{"formula": "orthorhombic PtSi", "case": "(001) surface plane, 14.8 Å film", "xc": "GGA-PBEsol", "mean distance to the nearest neighbour [Å]": 2.408, "distance between the film's outermost nuclei [Å]": 13.82, "shortest distance between two atoms [Å]": 2.364}
{"formula": "Cd2HgSSe2", "sg": "Imm2", "case": "(100) surface, 4.3 Å film", "xc": "PBE+D3", "remark": "doubtful: it includes the strain energy of another functional's geometry", "surface energy [J/m²]": 0.38}
{"formula": "tetragonal AlBP₂", "sg": "#115", "xc": "SevenNet-l3i5+D3(BJ) (machine-learned potential)", "volume [Å³ per atom]": 14.5}
{"formula": "SeZn", "case": "(110) surface plane, 4.1 Å film", "observed": "electron affinity = 4.12 eV ((110) face, photoemission ionisation energy minus band gap)", "xc": "HSE", "electron affinity [eV]": 3.05}
{"formula": "orthorhombic C₃Ta₂Zr", "sg": "#71", "case": "(001) surface plane, 9.6 Å film", "xc": "GGA-PBE", "density of states within about 0.2 eV of the Fermi level [states/eV per atom]": 0.382}
{"formula": "hexagonal MoSb₂W", "sg": "#187", "xc": "GGA-PBE", "formation energy [eV per atom]": 0.48}
{"formula": "cubic Li₃Zn", "sg": "#225", "case": "As substitutional on Zn, 1 in 8", "xc": "PW91", "density of states within about 0.4 eV of the Fermi level [states/eV per atom]": 0.381}
{"formula": "monoclinic Ge₂N₈SiZr₃", "sg": "#5", "xc": "GGA-PBE", "remark": "doubtful: the cell and its end members may not have kept one structure", "energy of mixing from Zr3Ge3N8 and Zr3Si3N8 in the C2 structure [meV/atom]": 33.16}
{"formula": "NiGe", "case": "(001) film, about 12 Å thick, with Si for the outermost Ge", "xc": "GGA-PBEsol", "mean distance to the nearest neighbour [Å]": 2.300, "height between the outermost atoms [Å]": 9.609, "distance from a replaced site to the nearest atom of the rest of the film [Å]": 2.213}
{"formula": "ScTaC2", "sg": "R-3m", "case": "(11-20) surface, 9.6 Å film", "xc": "GGA-PBEsol", "work function [eV]": 3.35}
{"formula": "monoclinic GeSi", "sg": "#12", "case": "(001) surface plane, 6.7 Å film, hydrogen-capped", "xc": "r²SCAN", "remark": "doubtful: it includes the strain energy of another functional's geometry", "surface energy relative to the bulk and H2 molecules [J/m²]": 0.347}
{"formula": "rhombohedral AlNi", "sg": "#166", "observed": "AlNi (Pm-3m): density = 5.86 g/cm³", "xc": "GGA-PBE", "lattice constant a [Å]": 4.093, "lattice constant c [Å]": 5.005, "density [g/cm³]": 5.877, "mean distance to the nearest neighbour [Å]": 2.502, "mean distance from Ni to its 8 nearest neighbours [Å]": 2.505}
{"formula": "cubic TlZr₃", "sg": "#223", "case": "Bi substitutional on Tl, 1 in 8", "xc": "GGA-PBE", "remark": "doubtful: it includes the strain energy of another functional's geometry", "substitution energy [eV]": -0.21}
{"formula": "CoNiO4", "sg": "P2/m", "case": "sheet, 2 layers", "xc": "GGA-PBEsol", "density of states within about 0.2 eV of the Fermi level [states/eV per atom]": 0.484, "spin polarisation near the Fermi level [%]": -79.33, "largest spin moment on one atom [μB]": 0.738}
{"formula": "rhombohedral GaInSeTe", "sg": "#160", "case": "neutral Te-on-In antisite defect, under +1% of biaxial strain in the (0001) plane (on the ordered crystal's own axes), 28-atom cell", "xc": "PBE+D3(BJ)", "mean outward shift of the defect site's first shell of neighbours [Å]": 0.118, "largest shift of a host atom [Å]": 0.465}
{"formula": "TiNbN2", "sg": "I41/amd", "xc": "r²SCAN", "density of states within about 0.4 eV of the Fermi level [states/eV per atom]": 0.457}
{"formula": "rhombohedral Cd₅SeTe₄", "sg": "#160", "case": "(010) surface plane, 4.5 Å film", "xc": "GGA-PBEsol", "mean distance to the nearest neighbour [Å]": 2.683, "distance between the film's outermost nuclei [Å]": 2.888, "shortest distance between two atoms [Å]": 2.561}
{"formula": "B2 RuTi", "sg": "Pm-3m", "case": "(110) surface, 6.5 Å film", "xc": "GGA-PBEsol", "work function [eV]": 4.67}
{"formula": "trigonal GeMgN₂", "sg": "#156", "case": "(11-20) surface plane, 9.6 Å film", "xc": "PBE+D3(BJ)", "ionization energy [eV]": 4.88}
{"formula": "NiSi2", "sg": "Immm", "case": "As substituting for Si, under +2% of biaxial strain in the (110) plane, 1 in 16", "xc": "LDA", "density of states within about 0.4 eV of the Fermi level [states/eV per atom]": 0.294}
{"formula": "MgZn2O3", "sg": "P3m1", "case": "neutral Mg vacancy (site 2 of 2), 36-atom cell, from the pure elements", "xc": "revPBE", "remark": "doubtful: it includes the strain energy of another functional's geometry", "formation energy [eV]": 8.36}
{"formula": "orthorhombic Pt₄Ru", "sg": "#71", "case": "(001) surface plane, 20.7 Å film", "xc": "PET-OMat-S (machine-learned potential)", "surface energy [J/m²]": 1.84}
{"formula": "tetragonal MoTaW₁₄", "sg": "#121", "xc": "GFN1-xTB (tight binding)", "volume [Å³ per atom]": 17.5}
{"formula": "trigonal S₄TiZr", "sg": "#164", "case": "As substitutional on S (next to 3 Ti), under +1% of biaxial strain in the (0001) plane, 25% As", "xc": "optB88-vdW", "calculated gap between filled and empty levels [eV]": 0.000}